Simulation summary

PBE run on KHF2 [#140], uniaxial strain ε = +0.75% along [100] finished: computed Eg^dir = 7.717 eV
LAK run on hexagonal BN finished: computed Eg^dir = 4.277 eV; vs measured: BN (hexagonal (layered), P63/mmc): smallest direct gap 6.42 eV (film, 300 K, photocurrent excitation spectroscopy)
GW (G₀W₀@PBE) run on tetragonal SiS2 [I-42d], -1.5% biaxial strain in the (001) plane finished: computed Eg^dir = 4.043 eV
r²SCAN run on monoclinic ZrO2, +1.5% isotropic strain within the (001) plane finished: computed Eg^dir = 4.106 eV; vs measured: unstrained ZrO2 (monoclinic, P21/c): smallest direct gap 5.3 eV (electron energy loss spectroscopy)
PBEsol+D3(BJ) run on MgGeO3 [#155] finished: computed Eg^dir = 3.172 eV; vs measured: MgGeO3 (Pbca): optical gap 5.68 eV (polycrystal, 295 K, diffuse reflectance)
HSE06@PBE run on InGa5Te5Se, sheet, +0.75% biaxial strain in its plane finished: computed Eg^dir = 1.877 eV
HSE06@PBE run on YBe2N2Cl [#187], -0.8% isotropic strain within the (0001) plane finished: computed Eg^dir = 2.880 eV
PBE+D3 run on In2Zn3S6 [#156], +2.4% isotropic strain within the (0001) plane finished: computed Eg^dir = 0.389 eV; vs measured: unstrained In2Zn3S6 (P3m1): band gap 2.8 eV (optical absorption)
PBE+D2 run on 2H-GaS, +1.6% isotropic strain within the (0001) plane finished: computed Eg^dir = 1.252 eV; vs measured: unstrained GaS (P63/mmc): smallest direct gap 3.05 eV
HSE03 run on BaAl2ZrO6 [R32] finished: computed Eg^dir = 4.336 eV
GW (G₀W₀@PBE) run on rhombohedral perovskite RbGeI3 finished: computed Eg^dir = 0.698 eV
HSE06@PBE run on 3C-SiC, +0.5% isotropic strain within the (001) plane finished: computed Eg^dir = 5.726 eV; vs measured: unstrained SiC (3C, F-43m): smallest direct gap 6.0 eV (298 K)
r²SCAN run on InB2N3 [#36], +1.5% isotropic strain within the (100) plane finished: computed Eg^dir = 0.938 eV
PBEsol run on Ti3HfO8 [#12], uniaxial strain ε = -3% along [010] finished: computed Eg^dir = 2.043 eV
PBE0@PBE run on Ge2SSe [Pmc21], +1.5% biaxial strain in the (001) plane finished: computed Eg^dir = 2.449 eV; vs measured: unstrained Ge2SSe (alloy, Pnma): smallest direct gap 1.38 eV (polarised absorption and photoreflectance)
HSE06 run on AgScSTe [#25] finished: computed Eg^dir = 0.924 eV
PBE run on BaSrZrHfO6 [Pmmm], at 10 GPa finished: computed Eg^dir = 3.555 eV
PBE+D3(BJ) run on Al4Se3S [#156], (0001)-plane biaxial strain: +2.4%, cell clamped out of plane finished: computed Eg^dir = 1.744 eV
PBEsol run on Ag3VO4 [C2/c] finished: computed Eg^dir = 1.101 eV
B3LYP run on In3PSb2 [I-4m2], +1% biaxial strain in the (001) plane finished: computed Eg^dir = 0.277 eV
GLLB-SC run on PbSe, sheet finished: computed Eg^dir = 2.225 eV
PBE run on farringtonite (Mg3P2O8), strained +3% in shear between [100] and [010] finished: computed Eg^dir = 5.148 eV
r²SCAN run on MoWSe4 [P-6m2] finished: computed Eg^dir = 1.433 eV; vs measured: MoWSe4 (alloy, P63/mmc): smallest direct gap 1.56 eV (optical absorption at room temperature)
PW91 run on AlGaAs2 [#8] finished: computed Eg^dir = 1.130 eV